When AuI (aurous iodide) [P4$_2$/ncm, No. 138] is calculated with r²SCAN+rVV10, the volume per atom is 32 Å³ per atom. Experimentally, it has a volume of 32.48 Å³/atom (diffraction). When CSi$_3$ [R3m, No. 160] is calculated with SCAN, the average DOS within approximately ±0.2 eV of the Fermi level is 0.160 states/eV per atom and the avg. Fermi velocity v$_F$ is 6.498 10⁵ m/s. When Sc$_2$InAlO$_6$ [R3, No. 146] is calculated with r2SCAN, the m$_h$* (harmonic average over directions) is 1.671 m_e. When Hf$_2$Ge$_2$SeS [P4mm, No. 99] is calculated with LDA (remark: doubtful), the average DOS within approximately ±0.2 eV of the Fermi level is 0.133 states/eV per atom. We ran PBE+U on BaPbTi$_2$O$_6$ [P4/mmm, No. 123] (remark: doubtful) and found that its m$_h$* (harmonic average over directions) is 1.480 m_e. We ran PBE on PtNiGeSi [Pmn2$_1$, No. 31] (+3% [010] uniaxial strain) and found that its volume per atom is 15 Å³ per atom. When KLaVO$_4$ [Pbcm, No. 57] is calculated with PBE+U, the largest on-site spin moment is 0.990 Bohr magnetons. We ran PBEsol on sudburyite (palladium monoantimonide) ((10-10) plane strained biaxially by +4.5%, remaining dimensions unchanged) and found that its average DOS within approximately ±0.2 eV of the Fermi level is 0.489 states/eV per atom. We ran PBE on ordered CuGa$_{0.5}$Al$_{1.5}$ [Pmmm, No. 47] and found that its formation energy per atom is 0.0 eV per atom. When TiTaRu2 [P4/mmm] (at 4 GPa) is calculated with PBEsol (remark: without LO-TO splitting), the highest optical phonon frequency at Γ is 282 cm^-1. When BN [Fmm2] is calculated with LDA (VWN) (remark: doubtful: it includes the strain energy of another functional's geometry), the energy per atom referenced to the P63/mmc structure is 0.12 meV/atom. When NiW [Pmm2, No. 25] ((001) plane strained biaxially by -0.5%) is calculated with PBEsol, the average DOS within approximately ±0.2 eV of the Fermi level is 0.899 states/eV per atom, the strain energy E$_s$ is 0.892 meV/atom and the mean in-plane stress (negative in compression) is -2.018 GPa. When ordered In0.25Ga0.25Al0.5P [P3m1, no. 156] (+3% biaxial strain in the (0001) plane) is calculated with PBEsol, the lowest q = 0 optical phonon frequency ν$_{opt}$ (minus sign if imaginary) is 52.95 cm^-1. When Zn$_3$PSb [Pmm2, No. 25] ((001) plane strained biaxially by +1.2%) is calculated with MACE-MPA-0 (machine-learned potential), the volume per atom is 22 Å³ per atom. We ran MACE-MPA-0 (machine-learned potential) on PtCu$_2$Al$_3$ [P4/mmm, No. 123] and found that its elastic stiffness constant C$_{11}$ is 117.4 GPa, its elastic stiffness constant C$_{12}$ is 140.9 GPa, its elastic stiffness constant C$_{13}$ is 121.4 GPa, its elastic stiffness constant C$_{33}$ is 223.6 GPa and its elastic stiffness constant C$_{44}$ is 77.38 GPa. When TiPdSi$_2$ [P2$_1$/m, No. 11] (applied [001]–[010] shear of +1.2%) is calculated with PBEsol, the computed band gap is 0.0 eV. We ran optB88-vdW on PbSn [I-4m2] and found that its average DOS within approximately ±0.2 eV of the Fermi level is 0.598 states/eV per atom and its avg. Fermi velocity v$_F$ is 11.53 10⁵ m/s. When B2 YRh [Pm-3m] (-2.25% uniaxial strain along [001]) is calculated with LDA, the average DOS within approximately ±0.2 eV of the Fermi level is 0.496 states/eV per atom, the strain energy E$_s$ is 1.289 meV/atom and the axial stress under uniaxial loading (tensile positive) is -1.851 GPa. We ran PET-OMat-S (machine-learned potential) on Rb2MnSe2 [Ibam] (+3.6% shear strain between [010] and [100]) and found that its strain energy E$_s$ is 1.064 meV/atom and its shear stress component is 0.273 GPa. We ran PBE on Co$_3$Te$_4$ [Fd-3m, No. 227] and found that its unit-cell parameter a is 10.56 Å, its calculated density is 7.756 g/cm³, its avg. NN distance r$_{NN}$ is 2.463 Å, its d$_{min}$(Te–first shell) is 2.423 Å and its longest Te–neighbour distance in the first coordination sphere is 2.563 Å. When ordered Sn$_{0.25}$Ge$_{0.75}$ [P-4m2, No. 115] is calculated with GFN1-xTB (tight binding), the B$_0$ is 69 GPa. We ran PBE on IrSi (iridium monosilicide) [Pm-3m, No. 221] (remark: doubtful: the cell is unstable against strain in DFT) and found that its elastic stiffness constant C$_{11}$ is 109.8 GPa, its elastic stiffness constant C$_{12}$ is 319.2 GPa and its elastic stiffness constant C$_{44}$ is 84.59 GPa. When In$_2$AlN$_3$ [P3m1, No. 156] is calculated with MACE-MPA-0+D3(BJ) (machine-learned potential), the volume per atom is 14 Å³ per atom. When TaOS [Cmmm] (at 6 GPa) is calculated with PBE, the longest Ta–neighbour distance in the first coordination sphere is 2.076 Å and the relative volume change is -3.217 %.